{"compound": "Ta2VSi3C6", "space_group": "P3m1", "method": "GGA-PBE", "volume [Å³ per atom]": 12}
{"compound": "chalcopyrite ZnGeAs2", "method": "PET-OMat-S (machine-learned potential)", "volume [Å³ per atom]": 24, "experiment": "volume 22.40 Å³/atom (diffraction)"}
{"compound": "orthorhombic Mn2SnO5", "space_group": "#63", "method": "PBE+U", "volume [Å³ per atom]": 13}
{"compound": "tetragonal GaVO4", "space_group": "#119", "method": "PET-OMAD-S (machine-learned potential)", "volume [Å³ per atom]": 11}
{"compound": "CdSSe4", "space_group": "Pmn21", "method": "GGA-PBEsol", "volume [Å³ per atom]": 33}
{"compound": "cubic FeAl", "space_group": "#221", "method": "GGA-PBE", "volume [Å³ per atom]": 12, "experiment": "volume 12.32 Å³/atom (diffraction)"}
{"compound": "hexagonal LaGa2", "space_group": "#191", "method": "DFT-LDA", "volume [Å³ per atom]": 23, "experiment": "volume 23.72 Å³/atom (293 K, diffraction)"}
{"compound": "L12 PdCu3", "system": "(001) in-plane biaxial strain of -3%", "method": "PET-MAD-S 1.6 (machine-learned potential)", "volume [Å³ per atom]": 12, "experiment": "unstrained PdCu3 (Pm-3m): volume 12.56 Å³/atom (diffraction)"}
{"compound": "Ge3Si3N8", "space_group": "P-6", "system": "+1% biaxial strain in the (0001) plane", "method": "optB88-vdW", "volume [Å³ per atom]": 12}
{"compound": "rhombohedral MgSnO3", "space_group": "#155", "system": "under uniaxial strain of -2.4% in the [11-20] direction", "method": "PET-OMat-S (machine-learned potential)", "volume [Å³ per atom]": 12}
{"compound": "trigonal HfSSe", "space_group": "#156", "system": "under uniaxial strain of -3% in the [0001] direction", "method": "PBE+D3(BJ)", "volume [Å³ per atom]": 22}
{"compound": "Hf2Zr3MoN6", "space_group": "Cm", "method": "PET-OMat-S (machine-learned potential)", "volume [Å³ per atom]": 12}
{"compound": "trigonal ordered Mg0.5Zn0.5O", "space_group": "#156", "system": "under uniaxial strain of -0.75% in the [0001] direction", "method": "rigid-ion Morse (force field)", "volume [Å³ per atom]": 12}
{"compound": "triclinic SnGeS3Se", "space_group": "#1", "method": "GGA-PBEsol", "volume [Å³ per atom]": 26}
{"compound": "tetragonal ordered Ga0.8Al0.2P", "space_group": "#119", "method": "GFN1-xTB (tight binding)", "volume [Å³ per atom]": 22}
{"compound": "TiCo6Ge6", "space_group": "P6/mmm", "system": "-2% biaxial strain in the (11-20) plane", "method": "GGA-PBEsol", "volume [Å³ per atom]": 12}
{"compound": "monoclinic Y2Co17C", "space_group": "#12", "method": "GGA-PBE", "volume [Å³ per atom]": 12}
{"compound": "hexagonal Al2B2N3Sb", "space_group": "#187", "method": "rVV10", "volume [Å³ per atom]": 15}
{"compound": "trigonal GaB2AsSb2", "space_group": "#156", "method": "MACE-MPA-0 (machine-learned potential)", "remark": "doubtful: it relaxed to a cell whose proportions differ from the given one's by over 8%", "volume [Å³ per atom]": 20}
{"compound": "tetragonal WTi2", "space_group": "#139", "method": "EAM (force field)", "volume [Å³ per atom]": 17}
{"compound": "cubic EuCdTi2O6", "space_group": "#225", "system": "under an applied pressure of 12 GPa", "method": "PET-OMat-S (machine-learned potential)", "volume [Å³ per atom]": 11}
{"compound": "WO3", "space_group": "Pm-3m", "method": "vdW-DF-C09", "volume [Å³ per atom]": 14, "experiment": "WO3 (P21/c): volume 13.24 Å³/atom (diffraction)"}
{"compound": "tetragonal CuAuRe2O8", "space_group": "#82", "method": "GGA-PBEsol", "volume [Å³ per atom]": 13}
{"compound": "ZnAl", "space_group": "Cm", "system": "+1% biaxial strain in the (001) plane", "method": "MACE-MPA-0 (machine-learned potential)", "volume [Å³ per atom]": 16}